Simulation summary

Task: estimate the r²SCAN+D3(BJ) result for C14H14N4O6 (P-1) (P = 2 GPa).
Answer: volume 8.0 Å3/atom
When C14H14N4O6 (P-1) at ambient pressure is measured, the volume is 9.09 Å³/atom (100 K, diffraction).

Q: What does r2SCAN meta-GGA give for CrV2MoN4 (P-3m1) ((0001) plane strained biaxially by +1%)?
A: The cell length a is 2.783 Å, the unit-cell edge length c is 10.65 Å, the mass density is 7.113 g/cm^3, the average nearest-neighbor distance ⟨dNN⟩ is 2.072 Å, the smallest first-neighbour distance of vanadium is 2.058 Å and the longest V bond length in the first coordination shell is 2.059 Å.

Task: estimate the HSE06 hybrid DFT result for Ru3CoNiSi5 (P4mm) (P = 8 GPa).
Answer: DOS within ~0.2 eV of EF 0.204 states/eV per atom

Task: estimate the DFT-LDA result for MgAg2Sn (P4/mmm).
Answer: enthalpy of formation -0.15 eV/atom

Task: estimate the SG4 result for La4Zn2Ga (R-3m).
Answer: DOS within ~0.2 eV of EF 1.044 states/eV per atom

Task: estimate the DFT (PBEsol) result for Ba3SrGe2O6 (P-3m1).
Answer: enthalpy of formation -2.40 eV/atom

Task: estimate the PBEsol+D3(BJ) result for C4H12Cl2CuN20 (P4nc).
Answer: theoretical energy gap 0.72 eV

Q: What does PET-OMat-S (machine-learned potential) give for CoNi3S4 (P-43m)?
A: The volume is 16.8 Å3/atom.

Q: What does rVV10 give for IrSi4O10 (P4/ncc) (remark: doubtful)?
A: The electron effective mass is 5.01 m_e.

Task: estimate the rev-vdW-DF2 result for Pd2ScTe3 (P-3m1) (remark: doubtful: it includes the strain energy of another functional's geometry).
Answer: enthalpy of formation -0.52 eV/atom

Task: estimate the PET-MAD-S 1.6+D3(BJ) (machine-learned potential) result for ZnSe (P63mc) (-2.4% uniaxial strain along [11-20]).
Answer: volume 22.1 Å3/atom
In experiments on unstrained ZnSe (F-43m), the volume is 22.76 Å³/atom (diffraction).

Task: estimate the DFT (PBEsol) result for Pb3SeTe2 (C2/c).
Answer: enthalpy of formation -0.42 eV/atom